Calculated properties

Calculations on NaLiTa2O6 (R3) with PBE0@PBE yield a theoretical band-gap energy of 5.88 eV. Calculations on a (100) surface slab of AlVLi2O4 (~10 Å thick, indexed on the ordered crystal's axes, outermost V replaced by Co) with HSE03 yield a theoretical band-gap energy of 0.38 eV. With PBEsol, we obtain for a (101) surface slab of CuAl2 (≈8 Å thick, Cu → Rh substitution at the outermost Cu sites) a DOS within ~0.2 eV of EF of 0.442 states/eV per atom. Calculations on Hg4GaVO8 (F222) with PBEsol yield a length of lattice vector a of 6.686 Å, a b-axis length of 10.57 Å and a unit cell dimension c of 11.68 Å. Calculations on a sheet of In3Te4 (R-3m) (1 layer) with LDA yield a theoretical band-gap energy of 0.00 eV. Calculations on ThCr2Si2-type Rh2BaAs2 (#139) with LDA yield a theoretical band-gap energy of 0.00 eV. With HSE06@PBE, we obtain for the (001) face of MgO (magnesium oxide) (#225) (slab thickness = 8.4 Å) a theoretical band-gap energy of 5.16 eV. Experimentally, bulk MgO (rock salt, Fm-3m) has a band gap of 7.83 eV. Calculations on a 2D sheet of BiSnSbTe4 (#12) (layer count 1) with rVV10 (remark: doubtful) yield a VBM depth below vacuum of 5.20 eV. Calculations on VTa2C3 (#71) with PBE yield a formation enthalpy of -0.57 eV per atom. Calculations on a neutral Li vacancy (2-fold site) in Li6O2ClBr (P4/mmm) (30-atom cell, from the pure elements) with AM05 yield a formation enthalpy of 3.92 eV. Calculations on V_{Mg}^0 in TiInAlMgN4 (#156) (32-atom supercell, referenced to the pure elements) with PBEsol yield a formation enthalpy of 5.09 eV. Calculations on a 2D sheet of BiSbSeTe2 (#6) (N = 2 layers) with r2SCAN (remark: doubtful) yield a VBM depth below vacuum of 4.92 eV. With LDA, we obtain for P_{Se} in CdMgSSe (#25) (site fraction 1/8) a M_tot per cell of 0.969 μ_B and a largest atomic spin magnetic moment of 0.405 μ_B. With HSE06@PBE, we obtain for CdSiO3 (cadmium metasilicate) (#155) a theoretical band-gap energy of 3.20 eV. Experimentally, CdSiO3 (P21/c) has a band gap of 5.1 eV (powder, 10 K, synchrotron UV-VUV luminescence excitation edge). With RPBE, we obtain for a (100)-oriented InSc2YN4 surface (#119) (slab thickness = 6.9 Å) a conduction band minimum below the vacuum level of 2.33 eV. Calculations on a (100)-oriented V2Nb2CN3 surface (#44) (slab thickness = 5.7 Å) with PBEsol yield an average distance from each atom to its closest neighbor of 1.999 Å, a geometric slab thickness excluding atomic radii of 4.339 Å and a shortest interatomic distance d_min of 1.885 Å. With LDA, we obtain for a (110)-oriented sphalerite zinc selenide surface (slab thickness = 6.1 Å) (remark: doubtful: it includes the strain energy of another functional's geometry) a specific surface energy of 0.54 J/m^2. In the lab, the (110) surface of ZnSe (F-43m) shows a surface energy of 0.6 J/m² ((110) face, fracture energy, fracture experiments). Calculations on Te_{Se} (site 2 of 3) in Ga4Se3S (#156) (site fraction 1/12) with LDA (remark: doubtful: it includes the strain energy of another functional's geometry) yield an energy of substitution of 0.69 eV. With PBE, we obtain for a (010)-oriented GeSi2N4 surface (#11) (slab thickness = 6.0 Å) a conduction band minimum below the vacuum level of 4.61 eV. With PBEsol, we obtain for Sb_{Al}^0 in AlGaPSb (#160) (28-atom simulation cell) a DOS within ~0.4 eV of EF of 0.124 states/eV per atom. With PBEsol, we obtain for NaK3TeSO8 (#156) a density of 3.151 g cm⁻³, an average distance from each atom to its closest neighbor of 1.928 Å, a length of lattice vector a of 5.884 Å, a unit cell dimension c of 7.523 Å, a mean bond length at the S site for 4-fold coordination of 1.495 Å and a mean bond length at the Te site for 4-fold coordination of 1.828 Å. With r2SCAN, we obtain for a (001)-oriented Fe2MoB4 surface (#71) (slab thickness = 6.3 Å) a DOS within ~0.2 eV of EF of 0.328 states/eV per atom, a spin polarisation of the electronic states near the Fermi level of -29.82 % and a largest atomic spin magnetic moment of 2.130 μ_B. With PBEsol, we obtain for a (100)-oriented IrTaSi2 surface (#31) (slab thickness = 4.1 Å) a VBM depth below vacuum of 4.84 eV. Calculations on Pd_{Co} in CoMnGe2 (#191) (site fraction 1/9) with PBEsol yield a length of lattice vector a of 4.993 Å, a unit cell dimension c of 7.851 Å, an average bond length at the dopant site (10 nearest neighbors) of 2.546 Å and a relative variation of the volume per atom of 1.626 %.